First-principles data

r²SCAN predicts that L21 AlCu2Sc has a volume of 14.6 Å³/atom. r²SCAN predicts that tetragonal Er2NiSb2 [#115] has a volume of 24.0 Å³/atom. r²SCAN gives Cs3ZnH5 [I4/mcm] a volume of 23.1 Å³/atom. r²SCAN gives orthorhombic palladium disulfide [#58] a volume of 17.8 Å³/atom. Measurements on PdS2 (Pbca) find a volume of 18.99 Å³/atom (diffraction).